compound & symmetry & case & functional & computed energy gap [eV] & experiment \\
\hline
Ga$_{2}$BAs$_{3}$ & P3m1 & - & HSE06 & 0.76 & - \\
GaCu$_{2}$ScO$_{4}$ & P$\bar{3}$m1 & (0001) biaxial strain, ε = +3% & GW (G₀W₀@PBE) & 1.74 & - \\
GaInN$_{2}$ & I$\bar{4}$2d & - & HSE03 & 1.16 & In0.5Ga0.5N (alloy, wurtzite, P63mc): band gap 1.75 eV (film, 295 K, optical absorption) \\
cubic sodium sulphide & - & (001) in-plane biaxial strain of +1%, no out-of-plane cell relaxation & PBE+D3(BJ) & 2.59 & - \\